Computed values

Calculations on the (110) surface of LaIrP (space group I41md) (4.4 Å film) with PBE yield a work function of 2.89 eV.

Measurements on Ti3Ir (Pm-3n) find a = 5.008 Å (polycrystal, 295 K, powder XRD). Calculations on A15 Ti<sub>3</sub>Ir with r2SCAN yield a lattice constant a of 5.000 Å.

With HSE06+D3(BJ), we obtain for the (100) surface of ThGeO4 (space group I41/amd) (10.9 Å film) an ionization potential of 8.08 eV.

Calculations on a 2D sheet of C (carbon) with LDA yield a work function of 4.49 eV.

Calculations on an Ag<sub>Ni</sub> center in FeNiB<sub>2</sub> (space group Amm2, #38) (1 in every 6 substituted) with PBEsol yield a density of states within about 0.4 eV of the Fermi level of 0.454 states/eV per atom, a spin polarisation near the Fermi level of -10.42 %, a net spin moment of the cell of 6.699 μB and a largest spin moment on one atom of 1.138 μB.

Calculations on the (100) face of YAP (yttrium orthoaluminate) (8.0 Å thin film) with PBEsol yield a mean distance to the nearest neighbour of 1.935 Å, a distance between the film's outermost nuclei of 7.132 Å and a shortest distance between two atoms of 1.819 Å.

Calculations on a V<sub>Bi</sub> (q = 0) center (site 2 of 2) in PbBi<sub>2</sub>TiO<sub>6</sub> (space group R3, #146) (30-site supercell) with vdW-DF-C09 yield a calculated widest gap near the Fermi level of 1.275 eV and a calculated gap between filled and empty levels of 0.000 eV.

Calculations on PbSi<sub>3</sub>O<sub>8</sub> (space group C2, #5) with PBEsol yield a lattice constant a of 7.055 Å, a lattice constant b of 7.019 Å and a lattice constant c of 7.363 Å.

With PBEsol, we obtain for the (0001) face of Fe<sub>2</sub>O<sub>3</sub> (ferric oxide) (space group R-3c, #167) (6.6 Å thin film) a mean distance to the nearest neighbour of 1.847 Å, a distance between the film's outermost nuclei of 5.149 Å and a shortest distance between two atoms of 1.813 Å.

Calculations on the (001) surface of diamond-cubic Ge (space group Fd-3m) (8.5 Å film, hydrogen-capped) with LAK yield an electron affinity of 3.09 eV.

With optB86b-vdW, we obtain for a substitutional vanadium impurity at the tantalum site in TaCo<sub>2</sub>Ag (space group P4/mmm, #123) (x_V = 25%) a density of states within about 0.4 eV of the Fermi level of 0.654 states/eV per atom.

Calculations on the (110) face of Heusler Ni<sub>2</sub>MnSn (6.4 Å thin film) with PBE yield a density of states within about 0.2 eV of the Fermi level of 0.616 states/eV per atom, a spin polarisation near the Fermi level of -15.82 % and a largest spin moment on one atom of 3.843 μB.

Experiment gives PdSe2 (puckered pentagonal layered, Pbca) a work function of 4.88 eV (film, 20 layers, Kelvin probe force microscopy). Calculations on the (001) face of pyrite-type palladium diselenide (6.2 Å thin film) with PBE yield a work function of 5.11 eV.

Calculations on a Nb<sub>Zr</sub> center in ordered Hf<sub>0.75</sub>Zr<sub>0.25</sub> (space group Pmm2, #25) (x_Nb = 25%) with r2SCAN+SOC yield a density of states within about 0.4 eV of the Fermi level of 0.909 states/eV per atom.

Calculations on an Al<sub>Si</sub> center in PbSiAs<sub>2</sub> (space group R3m, #160) (biaxially strained by -1.5% in the ordered crystal's own (0001) plane, 1 out of 7) with LDA (remark: doubtful) yield a net spin moment of the cell of 0.000 μB and a largest spin moment on one atom of 0.000 μB.

Calculations on a Cd<sub>In</sub> center (site 2 of 2) in Ag<sub>3</sub>Cu<sub>3</sub>In<sub>2</sub> (space group Pmm2, #25) (x_Cd = 12.5%) with PBEsol yield a lattice constant a of 3.343 Å, a lattice constant b of 4.318 Å, a lattice constant c of 8.692 Å, a mean distance from the doped site to its 12 nearest neighbours of 2.856 Å and a change in volume per atom of -0.124 %.